Q: What does r2SCANh give for orthorhombic Mg2HgS3 [Fdd2, orthorhombic]?
A: The calculated minimum direct band gap is 2.79 eV, the calculated band gap with SOC is 2.78 eV, the density is 4.06 g/cc and the energy relative to competing phases is 32 meV per atom.

Task: estimate the hybrid DFT (HSE06) result for tetragonal Cu2InGaTe4 [I-4, tetragonal].
Answer: calculated minimum direct band gap 1.21 eV, density 5.86 g/cc and energy relative to competing phases 4 meV per atom
In experiments on Cu2InGaTe4 (alloy, I-42d), the band gap is 1.27 eV (film, optical absorption).

Task: estimate the hybrid DFT (HSE06) result for rhombohedral KGdS2 [R-3m, rhombohedral].
Answer: calculated minimum direct band gap 3.30 eV and calculated band gap with SOC 3.25 eV
In experiments on KGdS2 (R-3m), the band gap is 3.76 eV (doped, band edge in photoluminescence excitation).

Q: What does DFT (r2SCAN) give for Ba2Ge [Pnma]?
A: The calculated minimum direct band gap is 0.19 eV.

Q: What does PBE0 give for CsHf2Sb3O12 [R-3c]?
A: The calculated minimum direct band gap is 5.72 eV and the density is 5.21 g/cc.

Task: estimate the hybrid DFT (HSE06) result for orthorhombic BiMg2O2(AsO4) [Cmcm, orthorhombic].
Answer: calculated minimum direct band gap 4.85 eV

Q: What does hybrid DFT (HSE06) give for hexagonal ScInS2 [P63/mmc, hexagonal]?
A: The calculated minimum direct band gap is 2.21 eV.

Q: What does hybrid DFT (HSE06) give for monoclinic K2SiS3 [C2/m, monoclinic]?
A: The calculated minimum direct band gap is 3.90 eV, the density is 2.00 g/cc and the energy relative to competing phases is -31 meV per atom.

Q: What does hybrid DFT (HSE06) give for AgUF6 [P42/mcm]?
A: The calculated minimum direct band gap is 3.59 eV and the calculated band gap with SOC is 3.34 eV.

Q: What does hybrid DFT (HSE06) give for trigonal Mn2TiS6 [P-3m1, trigonal]?
A: The calculated minimum direct band gap is 0.98 eV.

Q: What does DFT (r2SCAN) give for alpha-Eu2Mo3O12?
A: The calculated minimum direct band gap is 0.59 eV.

Task: estimate the hybrid DFT (HSE06) result for orthorhombic CaNb2N4 [Pnma, orthorhombic].
Answer: calculated minimum direct band gap 2.21 eV and calculated band gap with SOC 2.16 eV